DFT results

- TaW<sub>2</sub>C<sub>3</sub> in P-6m2, (11-20) face, 8.8 Å film: DFT (PBE) vacuum work function 4.0 eV
- In2Al3PAs4 in Imm2, (010) surface, 4.1 Å film: DFT (PBEsol) specific surface energy 0.6 J m⁻²
- LaCuSb<sub>2</sub> in P4/nmm, point defect Cu<sub>Sb</sub><sup>0</sup> (4-fold site), 32-atom cell: AM05 DOS within ~0.4 eV of E<sub>F</sub> 0.321 states/eV per atom
- BiSbSe2Te in R3m, sheet, 1 layer: HSE06@PBE computed band gap 1.4 eV; vs experimental value: bulk BiSbSe2Te (alloy, R-3m): band gap = 0.16 eV (300 K, onset of infrared transmittance)
- β-germanium(IV) nitride in P6<sub>3</sub>/m, (0001) face, 4.7 Å film: HSE06@PBE electron affinity χ 5.7 eV
- YSc<sub>3</sub>GaN<sub>5</sub> in P1: SevenNet-l3i5 (machine-learned potential) volume per atom 12 A^3/atom
- Sn<sub>3</sub>PbS<sub>2</sub>Se<sub>2</sub>, atomically thin sheet: DFT-LDA computed band gap 1.0 eV
- Cs<sub>3</sub>K in Fm-3m: SCAN volume per atom 107 A^3/atom
- pyrochlore yttrium hafnate: DFT (PBE) unit-cell edge length a 10.50 Å
- Bi2S2Se in P2/m: PBE+D3(BJ) (remark: doubtful: the gap is so narrow that the bands may be inverted) electron effective mass m* 0.15 m_0
- TaWMoS<sub>6</sub> in Cm: r²SCAN+D3(BJ) volume per atom 18 A^3/atom
- Sr2HfRuO6 in C2/m, #12, silver dopant on a strontium site (AgSr), 1/8 substitution: MACE-MPA-0 (machine-learned potential) substitutional energy 5.7 eV
- NaZrAl4 in Pm, In substituting for Al (site 1 of 4), 1 in 16: DFT-LDA (remark: doubtful: it includes the strain energy of another functional's geometry) substitutional energy 0.0 eV
- WAu in Pm-3m: DFT (PBE) DOS within ~0.4 eV of E<sub>F</sub> 1.197 states/eV per atom, enthalpy of mixing ΔH<sub>mix</sub> with respect to pure Im-3m gold and Im-3m tungsten 781.4 meV per atom
- CsKH<sub>2</sub>F<sub>4</sub> in I422, (100) face, 8.9 Å film: HSE06@PBE (remark: doubtful: the cells may differ in a second way, such as a distortion that only some of them made, so their differences needn't come from the stated change) computed band gap 8.4 eV
- Mg2Zn2S3Se in P3m1, (11-20) surface, 7.9 Å film: SevenNet-l3i5 (machine-learned potential) specific surface energy 0.5 J m⁻²
- boron subphosphide in R-3m, (0001) face, 7.9 Å film: DFT-LDA (remark: doubtful: it includes the strain energy of another functional's geometry) specific surface energy 3.0 J m⁻²
- InGaTe<sub>2</sub> in P6<sub>3</sub>mc, atomically thin sheet, 3 layers: r²SCAN+rVV10 (remark: doubtful) ionisation energy 4.9 eV
- Y4AgHg2In in R-3m: DFT (PBEsol) DOS within ~0.2 eV of E<sub>F</sub> 1.042 states/eV per atom
- B19 TiPt, (100) face, 6.9 Å film: DFT (r2SCAN) (remark: doubtful: it includes the strain energy of another functional's geometry) specific surface energy 2.0 J m⁻²
- Sn<sub>3</sub>SSe<sub>5</sub> in P31m, atomically thin sheet, 1 layer: PBE0@PBE computed band gap 2.3 eV; vs experimental value: bulk Sn3SSe5 (alloy, P-3m1): optical gap = 1.41 eV (300 K, piezoreflectance)
- BaSrPb<sub>2</sub>O<sub>6</sub> in Imm2: DFT (PBEsol) formation energy from the elements -1.8 eV/atom
- MoSSe in Cm, Bi substituting for Mo (next to 2 S and 4 Se), 1 in 8: DFT-LDA (remark: doubtful) net magnetic moment of the simulation cell (spin only) 0.010 Bohr magnetons, highest spin magnetic moment among all atomic sites 0.003 Bohr magnetons
- SnSi<sub>9</sub> in I-4m2, point defect Bi<sub>Sn</sub>, 1 in 5: DFT (PBEsol) unit-cell edge length a 3.921 Å, c-axis lattice parameter 27.80 Å, average nearest-neighbor distance at the 4-coordinate dopant site 2.642 Å, volumetric strain based on volume per atom 0.207 %